Simulation summary

We ran GGA-PBEsol on La2PbHfO6 (lanthanum lead hafnium oxide) [#148] and found that its volume is 15.9 Å³/atom.

We ran r²SCAN on Ca2TiVO6 (calcium titanium vanadium oxide) [#123] (at 4.5 GPa) (remark: doubtful) and found that its largest spin moment on one atom is 0.727 μB.

We ran HSE06 on PbSb2O6 [P-31m] and found that its calculated band gap is 3.15 eV. In the lab, PbSb2O6 (P-31m) shows an optical gap of 3.54 eV (taking the edge as indirect, at an unstated temperature, by diffuse reflectance, on a powder).

We ran LDA on Li2Cl3 [R-3c] (on the lattice of Ag2Cl3) and found that its density of states within about 0.2 eV of the Fermi level is 1.389 states/eV per atom.